Simulation summary

Experimentally, Al2SiO5 (P-1) has a formation enthalpy of -3.36 eV/atom (298.15 K, solution calorimetry and heat capacities). With PBE+D3(BJ), we obtain for kyanite (Al$_{2}$SiO$_{5}$) (remark: doubtful: it includes the strain energy of another functional's geometry) a ΔE$_{f}$ of -2.97 eV atom⁻¹.

As measured, TaTe4 (P4cc) has a volume of 28.89 Å³/atom (diffraction). Calculations on TaTe$_{4}$ (P4/mcc) with PET-OMat-S (machine-learned potential) yield a V/N of 30.0 Å3/atom.

With PBE+D3(BJ), we obtain for Ta2WMoSe8 (P3m1) (-1.5% uniaxial strain along [11-20]) a density of states N(E) averaged over approximately E$_{F}$ ± 0.4 eV of 0.356 states/eV per atom, a strain-induced change in total energy of 2.465 meV atom⁻¹ and an axial stress under uniaxial loading (tensile positive) of -2.520 GPa.

With PBE, we obtain for GaAlP2 (R3m) a G$_{VRH}$ of 48.92 GPa, a Young's modulus E in the Hill approximation of 121.9 GPa, a single-crystal elastic constant C11 of 153.8 GPa, a single-crystal elastic constant C12 of 47.57 GPa and a single-crystal elastic constant C13 of 38.14 GPa.